Co₂Al₂S₅ [P3̄m1] was studied in r2SCAN+rVV10, where its calculated Eg equals 0.82 eV.
Zr₃Mo₂Co₂Si₂ [P4/nmm] was studied in r²SCAN (remark: the magnetic order is undecided), where its magnetization M equals 0.27 μB/atom.
FeV(BO3)2 [R-3] was studied in r2SCAN+U, where its shear elastic modulus equals 101 GPa and its tensile modulus equals 259 GPa.
ZnTi2GeS6 [Pmn21] was studied in r2SCAN+rVV10, where its D_calc equals 3.41 g cm⁻³, its energy relative to the most stable decomposition products equals 54 meV per atom and its E_coh equals 4.52 eV per atom.
Zn₂CrS₄ [P1] was studied in r2SCAN+rVV10 (remark: the magnetic order is undecided), where its magnetization M equals 0.42 μB/atom.
Within r²SCAN, LuZrCN [R3m] is found to have a D_calc of 9.19 g cm⁻³, an energy relative to the most stable decomposition products of 99 meV per atom, an E_coh of 7.04 eV per atom and a density of states at the Fermi level of 0.08 per eV per atom.
Within r2SCAN+rVV10, LaAsTe [Pnma] is found to have a volume per atom of 28.5 Å³/atom. As measured, it has a volume of 28.05 Å³/atom (153 K, diffraction).
Within r2SCAN+rVV10, SbBSeS₃ [Pbca] is found to have a D_calc of 3.50 g cm⁻³, an energy relative to the most stable decomposition products of 29 meV per atom and an E_coh of 3.83 eV per atom.
Ag2HfIrO5 [P21/c] was studied in r²SCAN (remark: the magnetic order is undecided), where its magnetization M equals 0.20 μB/atom.
Within r2SCAN+U+rVV10, Mn2Sn2O5 [Cmcm] is found to have a calculated Eg of 1.13 eV.
Within r²SCAN, Ru₂SiO₆ [Pnma] is found to have a volume per atom of 10.8 Å³/atom.
Hf₂CdB₃ [P3̄m1] was studied in r²SCAN, where its formation energy from the elements equals -0.81 eV per atom.
Within r2SCAN+U, FeSc₃O₆ [Ia3̄] is found to have a largest local moment of 4.05 μ_B, a magnetisation μ0M of 0.00 T and a ferromagnetic stabilization energy relative to the lowest competing magnetic order of -4 meV per magnetic atom.
La₂GeS [R3̄m] was studied in r2SCAN+rVV10, where its shear elastic modulus equals 37 GPa and its tensile modulus equals 93 GPa.
Within r²SCAN, the (1 3 0) facet of Mg₂NbN₃ [Imm2] is found to have a surface energy of 1.23 J/m2.
Within r2SCAN+rVV10, Ti₃PtP₂ [P6̄m2] is found to have a formation energy from the elements of -1.01 eV per atom.